Calculated properties

compound	space group	case	theory	result	expt.
dolomite CaMg(CO3)2	R-3	-	r²SCAN	V_zz(Ca) -1.66 ×10²¹ V/m²; EFG asymmetry parameter η at the Ca site 0.00; Ca quadrupolar coupling magnitude 1.63 MHz; highest ν_NQR(Ca) 0.350 MHz; V_zz(Mg) -0.189 ×10²¹ V/m²; EFG asymmetry parameter η at the Mg site 0.00	-
KBa₂CoO₄	I4/mmm	-	r2SCAN+U	NN Co–O separation 1.85 Å; NN K–O separation 2.53 Å; NN Ba–O separation 2.84 Å	-
Ba2Au4Sn3Sb	P-4m2	-	r²SCAN	volumetric mass density 9.64 g/cm3	-
Ti₄PdZn₅	P4/mmm	-	r²SCAN	atomic volume 15.1 Å³/atom	-
BaRu₂Sn₂B	P4/mmm	-	r²SCAN	DOS at E_F with SOC 0.33 per eV per atom	-
Y₄RuRh	C2/c	99Ru Mössbauer parameters	r²SCAN	Ru isomer shift relative to Ru metal 0.17 mm/s; quadrupolar coupling constant at the Ru nucleus -1.00 mm/s; V_zz(Ru) -12.9 ×10²¹ V/m²; EFG asymmetry parameter η at the Ru site 0.18	-
YPd₂Ga₂	P4/nmm	-	r²SCAN	elastic modulus c11 132 GPa; elastic modulus c12 93.2 GPa; elastic modulus c13 122 GPa; elastic modulus c33 134 GPa; elastic modulus c44 34.8 GPa; elastic modulus c66 12.6 GPa	-
Sr₆AsP₂N	P2₁/c	-	r2SCAN+rVV10	CBM effective mass 0.25 mₑ	-
BaPuO₃ (barium plutonate)	Pm-3m	-	r2SCAN+U	atomic volume 17.2 Å³/atom	BaPuO3 (Pnma): volume = 16.84 Å³/atom (diffraction)
KBaPuBr₆	P4₂nm	-	r2SCAN+U	atomic volume 42.0 Å³/atom	-
VWB2	Pmc21	-	r²SCAN	mean imaginary dielectric constant ε₂ due to interband transitions at wavelengths of 800 to 2500 nm 39	-
HgGeS	Pmmn	-	HSE06	calculated energy gap 0.00 eV	-
La₂RhSi₃	P6/mmm	-	r²SCAN	resistivity–mean free path product along the worst axis 35.9 ×10⁻¹⁶ Ω m²	-
KTlBa2F8	P2/m	-	r²SCAN	mean Bader effective charge Q_B of K 0.90 e; mean Bader effective charge Q_B of Tl 1.95 e; mean Bader effective charge Q_B of Ba 1.72 e; mean Bader effective charge Q_B of F -0.79 e	-
CaNiAs₂O₇	P2₁/c	-	r2SCAN+U	atomic volume 13.0 Å³/atom	-
Tl₂CdCoF₆	R-3m	-	HSE06	largest absolute integrated magnetization in any Co atomic sphere 2.66 Bohr magnetons	-
S₂I₂O₁₁ (iodyl disulfate)	Pna2₁	-	HSE06	calculated energy gap 4.36 eV	-
La₄SiTe₂S	P2/m	-	r2SCAN+rVV10	DOS at E_F with SOC 0.42 per eV per atom	-
La₂Zn₃Al	Imm2	-	r²SCAN	density of states at the Fermi level 0.82 per eV per atom	-
Zr₂RuGa₃	P6₃/mmc	-	r²SCAN	real part of the dielectric function at 633 nm 3.6; imaginary part of the dielectric function at 633 nm 22	-
HfZr3O8	P-1	-	r²SCAN	m_h* (∥ c) 1.5 mₑ; hole effective mass at 2° from the b axis 2.2 mₑ; hole effective mass at 2° from the a* axis 18 mₑ	-
Ba2Pd4InSn3	P-4m2	119Sn Mössbauer spectrum	r²SCAN	average isomer shift relative to CaSnO₃ or SnO₂ 1.92 mm/s	-
Ag₆ThBr₁₂	R-3	-	r2SCAN+rVV10	plasma energy 0.63 eV; root-mean-square Fermi velocity 1.49 ×10⁵ m/s; interconnect figure of merit ρλ 197 ×10⁻¹⁶ Ω m²; plasma frequency along the direction where it is lowest 0.11 eV; largest principal plasma frequency 0.77 eV; ρ_0λ along the best axis 134 ×10⁻¹⁶ Ω m²	-
W₂RhPt₂	C2/m	-	r²SCAN	tungsten 5d occupation number per atom 4.9; tungsten 5d band centre (filled states only, Fermi level at zero) -3.12 eV; rhodium 4d occupation number per atom 8.2; rhodium 4d band centre (filled states only, Fermi level at zero) -3.04 eV; platinum 5d occupation number per atom 8.8; platinum 5d band centre (filled states only, Fermi level at zero) -4.30 eV	-